Calculated properties

## tetragonal WVO$_4$ (I$\bar{4}$m2, tetragonal), starting from the F$_{222}$ structure
LAK results
magnetic moment per atom: 0.5 μB per atom

## LaBiFe2O6 (R3), +0.8% biaxial strain in the (0001) plane
HSE06 hybrid DFT results
magnetic moment per atom: 1.0 μB per atom

## tetragonal Fe$_2$CoAu (P4/mmm, tetragonal), -4.5% (110) biaxial strain
DFT (PBE) results
magnetic moment per atom: 1.8 μB per atom

## monoclinic LiFeAs$_2$O$_7$ (C2, monoclinic)
DFT (PBE) results
magnetic moment per atom: 0.5 μB per atom

## rhombohedral MoTi$_2$Cr$_2$N$_5$ (R3m, rhombohedral), lattice fixed to that of ZrTi$_2$Cr$_2$N$_5$
DFT (PBEsol) results
magnetic moment per atom: 0.5 μB per atom

## Mg2FeB6 (C2/m)
DFT (PBE) results
magnetic moment per atom: 0.2 μB per atom

## MnAl (Pm-3m)
PW91 results
remark: not the ground state
magnetic moment per atom: 0.0 μB per atom

## GdRh3B (Pm-3m), -3.6% uniaxial strain along [001], other dimensions held
DFT-LDA results
magnetic moment per atom: 1.4 μB per atom
experiment: unstrained GdRh3B (cubic perovskite, Pm-3m): saturation moment per atom 1.374 μB (ceramic, 2 K, isothermal magnetisation)

## Mn2GeMoO7 (Cm)
r2SCANh results
magnetic moment per atom: 0.9 μB per atom

## tetragonal CaMnAsBi (I4/mmm, tetragonal), +1.5% (001) biaxial strain
DFT (PBEsol) results
magnetic moment per atom: 0.0 μB per atom

## tetragonal Sr$_2$NiTeO$_6$ (I4/m, tetragonal), uniaxial [001] strain of +1%
r2SCAN meta-GGA results
remark: not the ground state
magnetic moment per atom: 0.2 μB per atom

## cubic IrMnCoSi (F$\bar{4}$3m, cubic)
DFT (PBE) results
magnetic moment per atom: 1.2 μB per atom

## Mn2PtNi5 (Cmmm)
DFT (PBEsol) results
magnetic moment per atom: 1.2 μB per atom

## hexagonal GdCo$_3$B$_2$ (P6/mmm, hexagonal), uniaxial [0001] strain of +1.5%
LDA (VWN) results
magnetic moment per atom: 1.2 μB per atom
experiment: unstrained GdCo3B2 (P6/mmm): saturation moment per atom 1.07 μB

## galaxite (MnAl$_2$O$_4$), (001)-plane biaxial strain: -2.4%, cell clamped out of plane
r2SCAN meta-GGA results
magnetic moment per atom: 0.0 μB per atom

## cubic Nb$_4$Co$_2$B (Fd$\bar{3}$m, cubic)
DFT (PBE) results
magnetic moment per atom: 0.2 μB per atom

## orthorhombic RuWCN (Pmm2, orthorhombic)
DFT-LDA results
magnetic moment per atom: 0.0 μB per atom

## monoclinic Cu$_3$V$_2$CoO$_6$ (C2, monoclinic)
r2SCAN meta-GGA results
magnetic moment per atom: 0.5 μB per atom

## VSSe (P3m1)
r2SCAN+rVV10 results
magnetic moment per atom: 0.3 μB per atom

## orthorhombic HCrO$_2$ (Cmcm, orthorhombic)
DFT-LDA results
magnetic moment per atom: 0.8 μB per atom

## orthorhombic Gd$_3$Pt$_2$Ga$_9$ (Immm, orthorhombic)
PBE+U results
magnetic moment per atom: 1.5 μB per atom

## Eu2Ru5Ge9 (I4/mmm)
PBE+U results
magnetic moment per atom: 0.0 μB per atom

## rhombohedral CrRu$_3$Si$_4$ (R3, rhombohedral)
r2SCAN meta-GGA results
magnetic moment per atom: 0.2 μB per atom

## rhombohedral Cs$_2$Ni$_3$MnF$_{12}$ (R$\bar{3}$m, rhombohedral)
PBE+U results
magnetic moment per atom: 0.5 μB per atom

## monoclinic Eu$_2$Pd$_2$In (C2/c, monoclinic)
PBE+U results
magnetic moment per atom: 2.9 μB per atom

## Sr2TiVO6 (P4/mmm)
DFT-LDA results
magnetic moment per atom: 0.1 μB per atom

## NbRu2Mn (Fm-3m)
PW91 results
magnetic moment per atom: 1.0 μB per atom

## monoclinic Ti$_2$I$_3$Br$_3$ (Pm, monoclinic), lattice fixed to that of Zr$_2$I$_3$Br$_3$
PBE+D3(BJ) results
magnetic moment per atom: 0.1 μB per atom

## cubic Al$_3$NiN (Pm$\bar{3}$m, cubic), lattice fixed to that of Fe$_3$NiN
r2SCAN meta-GGA results
magnetic moment per atom: 0.0 μB per atom

## cubic PbSrRu$_2$O$_6$ (Fm$\bar{3}$m, cubic)
LAK results
magnetic moment per atom: 0.4 μB per atom

## monoclinic MnZnS$_2$ (Cm, monoclinic), +1.5% (001) biaxial strain
LAK results
magnetic moment per atom: 0.0 μB per atom

## CsCrP2Se7 (C2), at 0.5 GPa
HSEsol results
magnetic moment per atom: 0.3 μB per atom